Computed values

Task: estimate the DFT-r2SCAN result for GaO(OH) (space group I41md).
Answer: average volume per atom 9.3 Å3/atom
Measurements on GaO(OH) (Pnma) find a volume of 8.21 Å³/atom (303 K, diffraction).

Q: What does DFT-r2SCAN give for LuY2H4 (space group P-3m1)?
A: The average volume per atom is 14.5 Å3/atom.

Task: estimate the DFT-HSE06 result for BS (boron monosulfide) (space group #164).
Answer: average volume per atom 16.2 Å3/atom

Q: What does r2SCAN+rVV10 give for AlCu3K3F12 (space group #166)?
A: The average volume per atom is 17.6 Å3/atom.

Q: What does DFT-r2SCAN give for ZnBa6N3 (space group #176)?
A: The average volume per atom is 33.3 Å3/atom.

Task: estimate the rev-vdW-DF2 result for PdIF (space group I4mm).
Answer: average volume per atom 28.0 Å3/atom

Q: What does r2SCAN+rVV10 give for RuAgF4 (space group #14)?
A: The average volume per atom is 13.0 Å3/atom.

Q: What does DFT-r2SCAN give for Sr2CuO2Cl2 (space group I4/mmm)?
A: The average volume per atom is 17.7 Å3/atom.
Experiment gives it a volume of 17.63 Å³/atom (diffraction).

Q: What does DFT-r2SCAN give for CrNaP2S6 (space group #43)?
A: The average volume per atom is 23.6 Å3/atom.

Task: estimate the DFT-r2SCAN result for FeBa2N3 (space group #64).
Answer: average volume per atom 17.9 Å3/atom

Task: estimate the DFT-r2SCAN result for anti-NiAs-type chromium monohydride (spin polarization neglected).
Answer: average volume per atom 6.6 Å3/atom

Task: estimate the DFT-r2SCAN result for cattierite (cobalt disulfide).
Answer: average volume per atom 14.1 Å3/atom
When it is measured, the volume is 14.16 Å³/atom (295 K, diffraction).